DFT results

Formula & Symmetry & experiment & Method & Cell volume per atom [Å^3/atom] \\
\hline
normal spinel MgAl2O4 & - & volume = 9.42 Å³/atom (diffraction) & DFT-HSE06 & 9 \\
Nb2CSe2 & No. 166 & - & r²SCAN+D4 & 18 \\
Zn5Al & No. 194 & - & DFT-r2SCAN & 15 \\
Cs2HgBr4 & Pnma & volume = 40.19 Å³/atom (diffraction) & r²SCAN+rVV10 & 39 \\
Mn2FeNi & No. 99 & - & DFT-r2SCAN & 13 \\
ScOI & No. 14 & - & r²SCAN+D4 & 23 \\
SrLu2O(BO3)2 & No. 62 & - & DFT-r2SCAN & 14 \\
ScRu2Zn & No. 225 & - & DFT-PBEsol & 14 \\
Hg6Sb4O5Br8 & C2/c & - & DFT-r2SCAN & 31 \\
ScZrS2 & No. 194 & - & DFT-r2SCAN & 18 \\
CaYS2 & R-3m & - & r²SCAN+rVV10 & 22 \\
LiFeO2 & No. 227 & - & DFT-HSE06 & 9 \\
alpha-GaO(OH) & - & volume = 8.21 Å³/atom (303 K, diffraction) & r²SCAN+rVV10 & 8 \\
AuSbSe & Cm & - & r²SCAN+D4 & 24 \\
LiBaAuSbAs & No. 129 & - & DFT-r2SCAN & 25 \\
Al4CrO5(OH)5 & No. 8 & - & r²SCAN+rVV10 & 8 \\
K2Cu5P3 & No. 160 & - & r²SCAN+rVV10 & 18 \\
LiBa2NpO6 & Fm-3m & - & DFT-r2SCAN & 15 \\
AgHgTaSe4 & No. 82 & - & DFT-HSE06 & 30 \\
Mg3Rh4As & P4/mmm & - & DFT-r2SCAN & 14 \\
MgCuAu2 & No. 225 & - & DFT-r2SCAN & 16 \\
Th2PON & P3m1 & - & DFT-r2SCAN & 19 \\
Cs2GeTe3 & No. 12 & - & r²SCAN+rVV10 & 44 \\
InAlSiS4 & No. 23 & - & DFT-r2SCAN & 26 \\